First-principles data

Crystal	Space group	Case	Theory	Remark	Result	lab value
BiSr₂SbO₆	R3̄, rhombohedral	-	DD-RSH-CAM	-	theoretical lowest direct band-gap energy E_dir 4.952 eV	-
Mg4Au2In	R-3m	-	HSE	doubtful: the k-mesh, or the interpolation on it, may be too coarse	DOS within ~0.2 eV of EF 0.325 states/eV per atom	-
SnCd₂Ti	P4/mmm, tetragonal	on the lattice of TiAu2Sn	GGA-PBEsol	-	bulk resistivity at room temperature 9 μΩ·cm	-
Ga₂Se₂S	Cm, monoclinic	-1.5% biaxial strain in the (100) plane	r2SCAN+D3(BJ)	-	V/N 22 Å^3/atom	-
Zn₂Pd₃Cd₂Mg	Immm, orthorhombic	-	PET-MAD-S 1.6 (machine-learned potential)	-	GH 35.37 GPa; Young's modulus (Voigt–Reuss–Hill average) 95.28 GPa; maximum zone-centre vibrational frequency of the computational cell 255.8 cm-1; formation energy referenced to the Immm phases of Mg₃Pd₃Zn₂ and Cd₃Pd₃Zn₂ -1.643 meV/atom; Hill-averaged Poisson ratio 0.347; longitudinal wave velocity of the polycrystalline aggregate 4.087 km s⁻¹	-
Zr2PdAl3	R-3m	-	r²SCAN	-	V/N 17 Å^3/atom	-
Pb3SnS4	C2/m	-0.75% biaxial strain in the (001) plane	r2SCAN+SOC	-	V/N 26 Å^3/atom	-
SnTiO₄	I4̄m2, tetragonal	+1.5% biaxial strain in the (001) plane	rigid-ion Morse (force field)	-	strain energy 5.652 meV/atom; average in-plane normal stress (+ tensile, − compressive) 4.817 GPa	-
CaMnSe2O8	C2/m	-	GGA-PBEsol	-	formation energy per atom -1.3 eV/atom	-
GaAl2BP4	Pm	-	RPA@r2SCAN	-	formation energy per atom -0.5 eV/atom	-
ZrHfSi₂O₈	I4̄, tetragonal	-1.2% biaxial strain in the (001) plane	HSE	-	theoretical lowest direct band-gap energy E_dir 6.424 eV	-
delafossite silver aluminate	R3̄m, rhombohedral	-	r²SCAN	-	theoretical lowest direct band-gap energy E_dir 3.381 eV	-
In2Ga3P3As2	R3m	+0.5% biaxial strain in the (11-20) plane	HSE03	-	theoretical energy band gap 0.7 eV	-
c-hafnium(IV) nitride	-	-	GGA-PBEsol	-	V/N 10 Å^3/atom	volume 10.75 Å³/atom (diffraction)
Tl₂AsBi	I4̄2d, tetragonal	-	PET-MAD-S 1.6 (machine-learned potential)	-	formation energy per atom 0.1 eV/atom	-
AlIn₂ScN₄	C2/m, monoclinic	-	MS0	-	V/N 11 Å^3/atom	-
NiCu4	I4/m	-	r²SCAN	-	formation energy per atom 0.0 eV/atom	-
Pt₃NiRu₄P₄	P4̄3m, cubic	-	HSE	doubtful	DOS within ~0.4 eV of EF 0.363 states/eV per atom	-
ZnCdSeTe	I2₁2₁2₁, orthorhombic	-	HSE	-	a-axis lattice constant 6.156 angstrom; b lattice parameter 6.168 angstrom; unit-cell parameter c 12.16 angstrom; density 5.528 g/cm3; average nearest-neighbor distance ⟨dNN⟩ 2.586 angstrom; shortest Cd–X distance (X in the first shell) 2.697 angstrom	-
ZnFe₂MnN	P4/mmm, tetragonal	-	GGA-PBEsol	-	polycrystalline transverse sound velocity 3.847 km s⁻¹; θD from the mean sound velocity 588.7 K	-
HfZr3C4	I4/mmm	-	r²SCAN	without LO-TO splitting	highest-frequency Γ mode without LO–TO splitting 608 cm-1	-
SnZnMn	P4/nmm, tetragonal	-	HSE	not the ground state; without LO-TO splitting	highest-frequency Γ mode without LO–TO splitting 203 cm-1	-
Pd4AuIn	C2/m	-	PET-MAD-S 1.6 (machine-learned potential)	-	V/N 16 Å^3/atom	-
PdTa₈	I4/mmm, tetragonal	-	EAM (force field)	-	C44 82.11 GPa; Hill-averaged Poisson ratio 0.345; longitudinal wave velocity of the polycrystalline aggregate 4.091 km s⁻¹; polycrystalline transverse sound velocity 1.989 km s⁻¹; θD from the mean sound velocity 254.1 K	-
GaIn₃As₃Sb	Cm, monoclinic	-	r²SCAN	-	a-axis lattice constant 14.39 angstrom; b lattice parameter 4.317 angstrom; unit-cell parameter c 7.486 angstrom; density 5.514 g/cm3; average nearest-neighbor distance ⟨dNN⟩ 2.587 angstrom; angle between the a and c axes of the conventional cell 99.95 degrees	-
NaGeO6I	P312	-3% biaxial strain in the (0001) plane	AM05	without LO-TO splitting	highest-frequency Γ mode without LO–TO splitting 717 cm-1	-
zincblende beryllium sulfide	-	-1% biaxial strain in the (111) plane	QSGW	-	theoretical energy band gap 4.9 eV	unstrained BeS (F-43m): band gap 5.5 eV
ZrS₂ (zirconium disulfide)	P6₃mc, hexagonal	-	HSE06+D3(BJ)	-	V/N 22 Å^3/atom	-
Ga₄AlSr	P6/mmm, hexagonal	-	HISS	doubtful	DOS within ~0.2 eV of EF 0.320 states/eV per atom	-
Zn₃BeSe₂Te₂	Pmm2, orthorhombic	at 3 GPa	r²SCAN	-	a-axis lattice constant 4.016 angstrom; b lattice parameter 4.029 angstrom; unit-cell parameter c 11.38 angstrom; density 5.576 g/cm3; average nearest-neighbor distance ⟨dNN⟩ 2.432 angstrom; shortest Te–X distance (X in the first shell) 2.424 angstrom	-
LaSc4	I4/mmm	-	PET-OMat-S (machine-learned potential)	-	θD from the mean sound velocity 254.5 K	-
layered hexagonal MoMgN₂	-	-	TM	-	theoretical lowest direct band-gap energy E_dir 1.680 eV	-